r²SCAN run on Ru₂CoNi₂Al₃ [R3m], neutral Ni antisite on the Co site, 32-atom host supercell finished: N(E) within ~0.4 eV of EF = 0.523 states/eV per atom, spin polarisation near the Fermi level = -37.81 %, M_tot per cell = 10.66 Bohr magnetons, largest single-site spin moment (m_max) = 2.194 Bohr magnetons
r²SCAN run on Sc₂CoGa [Fm3̄m] (remark: not the ground state) finished: N(E) within ~0.2 eV of EF = 0.461 states/eV per atom, Fermi velocity averaged over the Fermi surface = 4.293 10⁵ m/s, spin polarisation near the Fermi level = 8.52 %
r²SCAN run on Ti₃AuAl₂ [P4/mmm], neutral H in an interstitial position, 24-atom host supercell finished: maximum host-atom displacement Δr_max = 0.134 Å
BLYP run on Pd₅PtB₄ [C2] finished: N(E) within ~0.4 eV of EF = 0.164 states/eV per atom
HSE06 run on ordered In₀.₂₅Al₀.₇₅N [R3m], (112̄0)-oriented surface, 8.0 Å slab finished: electron affinity = 3.44 eV
r²SCAN run on alpha-cristobalite BeF2 [P41212], (001) surface, 6.6 Å film finished: calculated band gap Eg = 8.04 eV
PBEsol run on common salt [Immm], Te dopant on a Cl site, 1-in-16 doping, with +0.75% equibiaxial strain parallel to (110) finished: M_tot per cell = 0.996 Bohr magnetons, largest single-site spin moment (m_max) = 0.418 Bohr magnetons
HSEsol run on La₅YC₃Se₃ [Cm] (remark: doubtful: it includes the strain energy of another functional's geometry) finished: alloy formation enthalpy from the R3̄m parent compounds Y₂CSe and La₂CSe = 14.48 meV atom⁻¹
PBEsol run on Hf₂NiAg₃ [P4mm], (110)-oriented surface, 7.2 Å slab finished: work function Φ = 4.40 eV
SevenNet-0 (machine-learned potential) run on CaScS₂ [R3̄m], Mg dopant on a Ca site, site fraction 1/7 finished: substitution energy = 1.69 eV
r²SCAN run on V₄SnC₂Se [P6̄m2], (112̄0)-oriented surface, 6.2 Å slab finished: N(E) within ~0.2 eV of EF = 0.674 states/eV per atom
LDA run on Mg4AgGa5 [P4/mmm], (101) surface, 8.9 Å film (remark: doubtful: it includes the strain energy of another functional's geometry) finished: E_surf = 0.94 J/m²
PBEsol run on Ba₈N₄BrClI₂ [P2/m] (remark: doubtful: it relaxed to a cell whose proportions differ from the given one's by over 8%) finished: formation energy per atom = -1.31 eV per atom
EAM (force field) run on Ta₂Co₃Cu₃ [Cm] finished: bulk elastic modulus = 194 GPa
r²SCAN run on Na2H2Ni3P2O10 [P-1] finished: lattice parameter along the a axis = 4.938 Å, length of lattice vector b = 5.647 Å, c-axis lattice parameter = 7.648 Å
HSE06 run on ordered RuGe₀.₅Sn₀.₅ [P4/mmm], neutral Sn vacancy, pure-element reservoirs, 32-atom supercell (remark: doubtful: it includes the strain energy of another functional's geometry) finished: formation energy = 0.94 eV
r²SCAN+rVV10 run on CoTeBr [Pmmn], 2D sheet, 2L finished: magnetic moment = 0.04 Bohr magnetons per atom
HSE06 run on Sc₇Ge₂Te₂ [Imm2], (010)-oriented surface, 6.9 Å slab finished: N(E) within ~0.2 eV of EF = 0.700 states/eV per atom
PET-OMAD-S (machine-learned potential) run on Sc₄AuZnGa₂ [R3̄m], neutral Sc antisite on the Au site, pure-element reservoirs, 32-atom supercell finished: formation energy = 1.86 eV
PBEsol run on TaNi₃ [Pm3̄n] finished: N(E) within ~0.4 eV of EF = 0.875 states/eV per atom
PBEsol run on cubic perovskite BaNbO₃ finished: lattice parameter along the a axis = 4.073 Å; vs measured: a = 4.085 Å (perovskite, first of two samples, powder diffraction)
r²SCAN+rVV10 run on NaBaSr₃Ta₃O₁₂ [R3̄m] finished: electron effective mass m* = 0.78 m_e
HISS run on BiGaO₃ [Pmc2₁], (010)-oriented surface, 17.6 Å slab finished: electron affinity = 3.49 eV
LDA (VWN) run on Ta₂MoMn [P4/mmm] finished: N(E) within ~0.2 eV of EF = 0.690 states/eV per atom, Fermi velocity averaged over the Fermi surface = 4.533 10⁵ m/s
PBEsol run on CrFe2Pd8 [C2/m], (100) surface, 13.2 Å film (remark: not the ground state) finished: magnetic moment = 1.02 Bohr magnetons per atom
HSE06 run on NbW₄Mo₅ [P4/mmm], (110)-oriented surface, 8.9 Å slab finished: calculated band gap Eg = 0.00 eV
DD-r²SCANH run on Cd₃AsI₃ [Pm], Sn dopant on an As site, site fraction 1/4 (remark: doubtful) finished: calculated width of the largest electronic gap close to EF = 0.925 eV
r²SCAN run on AuCu₅Sn₆ [R3̄] finished: lattice parameter along the a axis = 7.244 Å, c-axis lattice parameter = 15.31 Å
PBEsol+DMFT run on Cu3Au-type VIr₃ finished: max. long-lived d moment (PM state) = 0.154 Bohr magnetons, highest instantaneous on-site magnetic moment of the d electrons = 1.819 Bohr magnetons, mass enhancement factor = 1.095
r²SCAN+SOC run on ZrPd₂Sb [P6₃/mmc], Ge dopant on a Sb site, site fraction 1/8 (remark: doubtful: it includes the strain energy of another functional's geometry) finished: substitution energy = 0.06 eV
r²SCAN run on Tl₇InTe₄ [P3m1] finished: volume per atom = 35.7 Å^3/atom
r²SCAN+rVV10 run on tetragonal iron disilicide, (001)-oriented surface, 10.2 Å slab finished: work function Φ = 5.64 eV; vs measured: FeSi2 (Cmce): work function = 4.7 eV (film, ultraviolet photoelectron spectroscopy)